Simulation summary

Crystal & Symmetry & System & Theory & Cell volume per atom [Å3/atom] & measured \\
\hline
FeAl3Si2 & Pbcn & - & PBEsol & 14.2 & - \\
Ba$_2$V$_2$O$_7$ & P-1, triclinic & - & r²SCAN & 16.4 & - \\
LiCoMnO$_4$ & P4$_3$22, tetragonal & - & r²SCAN & 9.2 & - \\
BiNiO(AsO4) & P-1 & - & r2SCAN+U & 13.1 & volume = 12.98 Å³/atom (diffraction) \\
Fe$_2$Ni$_5$Al & I4/mmm, tetragonal & - & r²SCAN & 11.1 & - \\
Ta5GaB2 & I4/mcm & - & r²SCAN & 14.3 & - \\
TiMn & Pm-3m & no spin & r²SCAN & 13.0 & - \\
PbZnF$_6$ & R-3, rhombohedral & - & r²SCAN & 13.8 & volume = 13.86 Å³/atom (diffraction) \\
LaAgZnAs$_2$ & P2/m, monoclinic & - & r²SCAN & 22.7 & - \\
Fe$_5$Ni$_4$ & I4/mmm, tetragonal & - & r²SCAN & 11.3 & - \\
FeCo$_4$ & I4/m, tetragonal & - & r²SCAN & 11.1 & - \\
Ni$_7$As & Fm-3m, cubic & - & r²SCAN & 10.9 & - \\